Simulation summary

When Cu2ScAlO4 (space group C2/m) (-1% uniaxial strain along [010]) is calculated with PBEsol (remark: doubtful), the hole conductivity effective mass (directional harmonic mean) is 0.995 mₑ. When SnGe<sub>2</sub>C<sub>3</sub> (space group Cm) is calculated with PET-MAD-S 1.6 (machine-learned potential), the volume per atom is 13.3 Å³/atom. When indium monotelluride (InTe) (space group P-6m2) ((0001) plane strained biaxially by -0.75%) is calculated with PBE+D3(BJ) (remark: without LO-TO splitting), the maximum zone-center phonon frequency (no LO-TO splitting) is 206 cm⁻¹. We ran PET-MAD-S 1.6 (machine-learned potential) on BaH2Cu3V2O10 (space group C2/m) (-1% biaxial strain in the (010) plane) and found that its E<sub>strain</sub> is 1.211 meV atom⁻¹ and its half-trace of the in-plane stress tensor (compression negative) is -1.621 GPa. When KCoSbO<sub>4</sub> (space group R-3) is calculated with PBE+U, the E<sub>form</sub> is -1.73 eV/atom. We ran r2SCAN on CuAlC2O6 (space group R-3) and found that its bulk modulus is 110 GPa. When MnNi<sub>2</sub> (space group I4/mmm) is calculated with WC, the N(E) within ~0.2 eV of E<sub>F</sub> is 1.111 states/eV per atom, the ⟨v<sub>F</sub>⟩ is 2.738 10⁵ m/s, the spin polarization around the Fermi energy is 6.03 % and the largest single-site spin moment (m<sub>max</sub>) is 3.164 μB. When L11 PtCu is calculated with rVV10, the volume per atom is 14.3 Å³/atom. We ran PBEsol on α-quartz silica ((0001) plane strained biaxially by +2.4%) and found that its out-of-plane strain normal to (0001) is -0.319 %. When ZnTe (P63mc) is measured, the band gap is 2.3 eV (nanostructure, micro-photoluminescence of single nanowires at room temperature). When wurtzite ZnTe (space group P63mc) is calculated with PBEsol, the calculated E<sub>gap</sub> is 1.27 eV. When η-AuSn<sub>4</sub> (space group Ccce) ((010) plane strained biaxially by -0.8%) is calculated with PBE, the N(E) within ~0.2 eV of E<sub>F</sub> is 0.454 states/eV per atom and the half-trace of the in-plane stress tensor (compression negative) is -0.750 GPa. When GeO2 (P42/mnm) is measured, the density is 6.277 g/cm³ (rutile) and a = 4.395, c = 2.86 Å (X-ray diffraction). When argutite (germania) is calculated with r2SCAN, the crystal density is 6.223 g/cm3, the ⟨d<sub>NN</sub>⟩ is 1.877 Å, the lattice parameter a is 4.410 Å, the c is 2.870 Å and the average distance from the Ge site to its 6 nearest neighbors is 1.888 Å.